{"formula": "ZrHf2S6", "sg": "#164", "xc": "PBE+D3(BJ)", "calculated minimum direct energy gap [eV]": 1.466}
{"formula": "SrI2", "sg": "#225", "case": "+3% biaxial strain parallel to (001)", "xc": "DFT-r2SCAN", "remark": "doubtful", "me* [m0]": 0.54}
{"formula": "β-Si3N4", "case": "starting from the P63 structure", "experiment": "volume = 10.39 Å³/atom (150 K, diffraction)", "xc": "DFT-PBEsol", "mean atomic volume [A^3/atom]": 10}
{"formula": "BAl2AsSb2", "sg": "Cm", "xc": "HSE06@PBE", "calculated minimum direct energy gap [eV]": 1.456}